{"formula": "yttrium formate (Y(HCO2)3)", "sg": "R3m, rhombohedral", "xc": "r2SCAN", "volume [Å³/atom]": 9}
{"formula": "filled β-manganese Co2Mo3N", "xc": "r2SCAN", "volume [Å³/atom]": 12, "lab value": "volume 12.34 Å³/atom (diffraction)"}
{"formula": "Li5CoCl8", "sg": "Cmmm", "xc": "r2SCAN+U", "volume [Å³/atom]": 18}
{"formula": "Sc2CaSiN4", "sg": "Cmcm, orthorhombic", "xc": "r2SCAN", "volume [Å³/atom]": 12}
{"formula": "scandium nickel aluminum silicide Sc2NiAl4Si2", "sg": "I4/mmm, tetragonal", "xc": "r2SCAN", "volume [Å³/atom]": 16}
{"formula": "Ta-Ni-Ir compound TaNiIr", "sg": "Cmcm, orthorhombic", "xc": "r2SCAN", "volume [Å³/atom]": 15}
{"formula": "C8H11NO3S2", "sg": "P-1, triclinic", "xc": "r2SCAN+rVV10", "volume [Å³/atom]": 10}
{"formula": "Tl2SeBr2Cl4", "sg": "I4/mmm, tetragonal", "xc": "r2SCAN+rVV10", "volume [Å³/atom]": 27}
{"formula": "rhodium silicide RhSi64", "sg": "P-43m, cubic", "xc": "r2SCAN", "volume [Å³/atom]": 20}
{"formula": "Ti-Pd compound TiPd", "sg": "P4/mmm, tetragonal", "xc": "r2SCAN", "volume [Å³/atom]": 15, "lab value": "TiPd (Pm-3m): volume 16.08 Å³/atom (diffraction)"}
{"formula": "LaAu8Bi3", "sg": "R3m", "xc": "r2SCAN", "volume [Å³/atom]": 22}
{"formula": "La-Zn-Ga compound LaZnGa", "sg": "P63/mmc, hexagonal", "xc": "r2SCAN", "volume [Å³/atom]": 23}
{"formula": "Rh-Pt-Zn compound RhPt6Zn", "sg": "P4/mmm, tetragonal", "xc": "r2SCAN", "volume [Å³/atom]": 15}
{"formula": "Ti-Nb-V-Zn compound TiNbVZn", "sg": "P4mm, tetragonal", "xc": "r2SCAN", "volume [Å³/atom]": 16}
{"formula": "yttrium nickel silicide YNi3Si3", "sg": "I4/mmm, tetragonal", "xc": "r2SCAN", "volume [Å³/atom]": 14}
{"formula": "mercury sulfide (HgS)", "sg": "Pm-3n, cubic", "xc": "r2SCAN+rVV10", "volume [Å³/atom]": 32, "lab value": "HgS (F-43m): volume 25.05 Å³/atom (diffraction)"}